crystal & symmetry & system & functional & work function [eV] & expt. \\
\hline
Ru₂PtNi & C2/m & (010)-oriented surface, film thickness 4.0 Å & r²SCAN+rVV10 & 4.87 & - \\
CsCl-type LaHg & - & (110)-oriented surface, film thickness 13.8 Å & r²SCAN & 3.18 & - \\
B2 AlPd & Pm3̄m & (110)-oriented surface, film thickness 4.3 Å & GGA-PBEsol & 4.86 & - \\
W₃Ge₂Si₄ & C2/m & (100)-oriented surface, film thickness 17.9 Å & RPBE & 4.43 & - \\
Pd₂Ni₃ & C2/m & (001)-oriented surface, film thickness 5.5 Å & GGA-PBEsol & 4.52 & - \\
S-phase MgCuAl₂ & - & (001)-oriented surface, film thickness 14.1 Å & rev-vdW-DF2 & 4.41 & - \\
Hf₂CSi & Imm2 & (100)-oriented surface, film thickness 4.6 Å & GGA-PBEsol & 4.08 & - \\
alpha-titanium & - & (0001)-oriented surface, film thickness 18.6 Å & GGA-PBE & 4.40 & work function = 4.6 eV ((0001) face) \\